Simulation summary

Crystal	Space group	System	experimental value	Functional	Remark	Result
Ti5C4	I4/m	-	-	GFN1-xTB (tight binding)	-	incompressibility 240 GPa
orthorhombic HfZrCuNiSn₄	No. 25	on the lattice of HfZrCuAgSn4	-	r²SCAN	-	mean nearest-neighbour distance 2.792 Å; average distance from the Ni site to its 12 nearest neighbors 2.891 Å
tetragonal AgCuHgGeTe₄	No. 82	+0.8% uniaxial strain along [110]	-	PET-OMAD-S (machine-learned potential)	-	V/N 29.8 Å³ per atom
hexagonal Nb₆FeBi₂	No. 189	-	-	HSE06	without LO-TO splitting	highest optical phonon frequency at Γ 243 cm⁻¹
rhombohedral Y₅P	No. 166	-	-	r²SCAN	-	density of states within about 0.2 eV of the Fermi energy 1.236 states/eV per atom; polycrystalline shear modulus in the Voigt-Reuss-Hill approximation 20.85 GPa; VRH-averaged elastic modulus E 53.87 GPa; elastic stiffness c11 81.84 GPa; elastic stiffness c12 31.97 GPa; elastic stiffness c13 20.42 GPa
rhombohedral KHCl₂	No. 166	on the lattice of KHBr2	-	HISS	-	calculated minimum vertical band gap 6.833 eV; polycrystalline shear modulus in the Voigt-Reuss-Hill approximation 2.83 GPa; VRH-averaged elastic modulus E 6.78 GPa; elastic stiffness c11 6.65 GPa; elastic stiffness c12 1.51 GPa; elastic stiffness c13 1.02 GPa
copper(II) molybdate-III	-	+1% biaxial strain in the (001) plane	unstrained CuMoO4 (P-1): volume 11.13 Å³/atom (diffraction)	PBEsol	doubtful	V/N 11.0 Å³ per atom
tetragonal Pb₂AlBiO₆	No. 87	-	-	MS2	doubtful: it includes the strain energy of another functional's geometry	E_f -1.57 eV/atom
triclinic C₂₆H₂₆S₂	No. 2	at 1 GPa	-	mTASK	doubtful	hole conductivity effective mass (directional harmonic mean) 1.790 m₀
ScAl2BN4	R3m	-	-	PET-MAD-S 1.6 (machine-learned potential)	-	E_f -1.25 eV/atom
CsB3S5	P1	+1.5% uniaxial strain along [100]	-	HSE06	-	maximum distance from Cs to its first-shell neighbors 4.405 Å; average transverse strain -0.473 %
trigonal Cu₂C₂N₂SeS	No. 156	-	-	r²SCAN	-	calculated band gap E_g 2.10 eV